Calculated properties

| compound | space group | system | functional | remark | result | observed |
|---|---|---|---|---|---|---|
| Y$_6$RuO$_{12}$ | R$\bar{3}$, #148 | - | LAK | - | density of states within about 0.4 eV of the Fermi energy 0.348 states/eV per atom; spin polarization near the Fermi level 56.16 %; maximum spin magnetic moment on a single atom 1.727 μB | - |
| MnFe$_4$Pt$_{15}$ | P4/mmm, #123 | - | DFT (PBEsol) | - | formation enthalpy -0.2 eV/atom | - |
| Mn2Ga2Si | P-3m1 | -3% biaxial strain in the (0001) plane | PET-OMat-S (machine-learned potential) | - | cell volume per atom 14 Å3/atom | - |
| V2OF5 | C2 | -3.6% biaxial strain in the (001) plane, other dimensions held | r2SCAN meta-GGA | - | magnetization M 0.4 Bohr magnetons per atom | - |
| ScRu$_2$As$_2$ | I4/mmm, #139 | - | RPA@r2SCAN | - | formation enthalpy -0.6 eV/atom | - |
| Pd$_3$InSn$_2$ | P$\bar{6}$m2, #187 | P = 2 GPa | SOGGA11 | - | density of states within about 0.2 eV of the Fermi energy 0.472 states/eV per atom | - |
| ordered Cu$_2$HgSi$_{0.5}$Ge$_{0.5}$S$_2$Se$_2$ | P1, #1 | (010) plane strained biaxially by -2.4% | PET-MAD-S 1.6 (machine-learned potential) | - | elastic strain energy 9.471 meV per atom; mean in-plane stress σ$_∥$ (positive = tensile) -2.988 GPa | - |
| Na2BeSnP2 | P3m1 | - | N12 | - | cell volume per atom 21 Å3/atom | - |
| C24H20Si | P-421c | -0.5% biaxial strain in the (110) plane | HSE06+D3 | - | unit-cell parameter a 11.38 Å; lattice parameter c 6.742 Å; crystallographic density D$_x$ 1.279 g cm⁻³; mean distance to the closest neighbouring atom 1.129 Å; shortest H–X distance (X in the first shell) 1.082 Å; longest H–X distance (X = first-shell neighbor) 1.085 Å | unstrained C24H20Si (P-421c): a = 11.448, c = 7.064 Å (293 K, diffraction) |
| wurtzite GaP | P63mc | +3.38% shear strain between [1-100] and [11-20] | SCAN | - | theoretical band gap E$_g$ 1.4 eV | GaP (P63mc): band gap 2.19 eV (nanostructure, film, 10 K, photoluminescence excitation) |
| Sr2Au10AlGa | P-4m2 | - | DFT-LDA | - | density of states within about 0.4 eV of the Fermi energy 0.336 states/eV per atom | - |
| Al2Pt4MnV | P4mm, tetragonal | - | PET-OMat-S (machine-learned potential) | - | cell volume per atom 15 Å3/atom | - |
| Sc$_6$TeS$_4$ | C2/m, #12 | - | MACE-MPA-0 (machine-learned potential) | - | cell volume per atom 20 Å3/atom | - |
| Ti$_8$SiC$_3$ | R$\bar{3}$m, #166 | (10$\bar{1}$0) plane strained biaxially by -1.2% | PET-OMat-S (machine-learned potential) | - | elastic strain energy 2.598 meV per atom; mean in-plane stress σ$_∥$ (positive = tensile) -2.384 GPa | - |
| CsVCl$_6$ | C2/m, #12 | - | HISS | - | cell volume per atom 33 Å3/atom | - |
| eriochalcite (H$_4$CuO$_2$Cl$_2$) | - | - | HSE06+D3(BJ) | - | theoretical band gap E$_g$ 3.4 eV | - |
| Zr$_4$GaB | P4/mcc, #124 | at the lattice parameters of Ta$_4$GaB | DFT-LDA | doubtful: the average over energy may be far from the value at the Fermi level itself, and can even change the other way | density of states within about 0.4 eV of the Fermi energy 0.856 states/eV per atom | - |
| CoNiGe$_2$Si$_2$ | R3m, #160 | P = 2.5 GPa | DFT (PBEsol) | - | density of states within about 0.2 eV of the Fermi energy 0.210 states/eV per atom | - |
| ErV$_2$ | P6/mmm, #191 | - | MS-PBEl | - | magnetization M 1.0 Bohr magnetons per atom | - |
| PbGe$_3$ | P$\bar{4}$m2, #115 | (110) plane strained biaxially by -1% | BLYP | - | cell volume per atom 31 Å3/atom | - |
| FrCrS2 | R-3m | - | HSE06 hybrid DFT | - | c$_{33}$ 112.7 GPa; c$_{44}$ 31.24 GPa; maximum spin magnetic moment on a single atom 3.099 μB; Poisson's ratio (Voigt–Reuss–Hill average) 0.232; longitudinal sound speed in the polycrystalline material 4.195 km s⁻¹; transverse sound velocity v$_t$ of the polycrystalline aggregate 2.478 km s⁻¹ | - |
| ScICl | P$\bar{1}$, #2 | - | TM | doubtful: it includes the strain energy of another functional's geometry | ΔE relative to the C2/m configuration 0.058 meV per atom | - |
| AgPdSn | F$\bar{4}$3m, #216 | - | DFT-LDA | - | c$_{44}$ 9.19 GPa; Poisson's ratio (Voigt–Reuss–Hill average) 0.458; longitudinal sound speed in the polycrystalline material 3.747 km s⁻¹; transverse sound velocity v$_t$ of the polycrystalline aggregate 1.041 km s⁻¹; elastic Debye temperature θ$_D$ 130.8 K | - |
| carbon dioxide (CO$_2$) | Pa$\bar{3}$, #205 | P = 1.5 GPa | v2-sregTM | - | theoretical band gap E$_g$ 7.0 eV | - |
| caesium hexafluorohafnate (Cs$_2$HfF$_6$) | Fm$\bar{3}$m, #225 | - | HSE06+BSE | - | binding energy of the lowest zero-momentum exciton 3.132 eV; E$_X$ (lowest bright state) 6.641 eV; n$_{BSE}$(589 nm) 1.524 | - |
| TaWMo4RhIr | Pmm2 | - | r2SCAN meta-GGA | - | density of states within about 0.2 eV of the Fermi energy 1.067 states/eV per atom | - |
| Fe4SiGe3 | Cm | no spin | DFT-LDA | - | density of states within about 0.4 eV of the Fermi energy 1.195 states/eV per atom | - |
| Mg5BeSSe5 | R3 | - | r2SCAN meta-GGA | - | c$_{33}$ 87.07 GPa; c$_{44}$ 19.37 GPa; Poisson's ratio (Voigt–Reuss–Hill average) 0.330; longitudinal sound speed in the polycrystalline material 5.096 km s⁻¹; transverse sound velocity v$_t$ of the polycrystalline aggregate 2.568 km s⁻¹; elastic Debye temperature θ$_D$ 297.6 K | - |
| UMn$_2$ | Imma, #74 | - | SevenNet-0 (machine-learned potential) | - | formation enthalpy -0.1 eV/atom | - |
| Hg4Zn4S7Se | P3m1 | - | rev-vdW-DF2 | doubtful: the gap is so narrow that the bands may be crossed or inverted | theoretical band gap E$_g$ 0.0 eV | - |
| RbKNaAs | P6$_3$mc, #186 | - | r2SCAN meta-GGA | - | crystallographic density D$_x$ 2.705 g cm⁻³; mean distance to the closest neighbouring atom 3.327 Å; unit-cell parameter a 5.371 Å; lattice parameter c 10.94 Å; average distance from the As site to its 3 nearest neighbors 3.101 Å | - |
| ZnRhSi2 | P4/nmm | - | HSE06 hybrid DFT | without LO-TO splitting | highest-frequency Γ mode without LO–TO splitting 459 1/cm | - |